{"compound": "potassium iridium sulfide (KIrS2)", "space_group": "P-3m1", "method": "AM05", "E_form [eV atom⁻¹]": -0.67}
{"compound": "lead scandium ruthenium oxide (PbSc2RuO6)", "space_group": "R3", "method": "r²SCAN+rVV10", "magnetization M [μB/atom]": 0.20}
{"compound": "intermetallic SrCu3", "space_group": "R-3m", "method": "LDA", "mean density of states in a window of roughly ±0.2 eV centred on E_F [states/eV per atom]": 0.401, "mean Fermi velocity ⟨v_F⟩ [10⁵ m/s]": 6.408}
{"compound": "cubic KTaO3", "system": "-1.2% axial strain in the [001] direction", "method": "r²SCAN", "mean electronic dielectric constant ε_∞": 4.896, "direction-averaged n(0)": 2.213, "signed birefringence (n_ε − n_ω)": -0.007, "measured": "unstrained KTaO3 (Pm-3m): electronic permittivity = 4.3 (single crystal, infrared reflectivity), refractive index = 2.152 (single crystal, refractive index at 1539 nm)"}